crystal & space group & method & volume [Å³/atom] & measured \\
\hline
Na2BiSbSe4 & P2/m, monoclinic & r²SCAN+rVV10 & 26 & - \\
BaSc2RuGe & P4/nmm, tetragonal & DFT (r2SCAN) & 24 & - \\
InGa3(BO3)4 & R-3, rhombohedral & r²SCAN+rVV10 & 9 & - \\
YBiO4 & I41/a & r²SCAN+rVV10 & 13 & - \\
NaCaHO & Pm, monoclinic & r²SCAN+rVV10 & 14 & - \\
Ba3Ge4S & Pnma & HSEsol & 30 & - \\
Zr6Pd2Ag & I4/mmm, tetragonal & DFT (r2SCAN) & 20 & - \\
Ba5YO6 & C2/m, monoclinic & r²SCAN+rVV10 & 19 & - \\
HfSbN & Cmcm, orthorhombic & DFT (r2SCAN) & 21 & - \\
Ba4CaZnSe2O12 & R-3m, rhombohedral & hybrid DFT (HSE06) & 13 & - \\
Ca23ZnSb8(BO3)8 & P3, trigonal & r²SCANh & 18 & - \\
Zn2Al & Pmma, orthorhombic & DFT (r2SCAN) & 15 & - \\
ZrRu6AlC2 & P4/mmm, tetragonal & DFT (r2SCAN) & 13 & - \\
2H-GaS & - & DFT (r2SCAN) & 23 & volume 21.57 Å³/atom (diffraction) \\
orthorhombic SnSe & Pnma, orthorhombic & r²SCAN+rVV10 & 27 & SnSe (Fm-3m): volume 27.27 Å³/atom (diffraction) \\
Ga2TeSe & R3m & DFT (r2SCAN) & 29 & - \\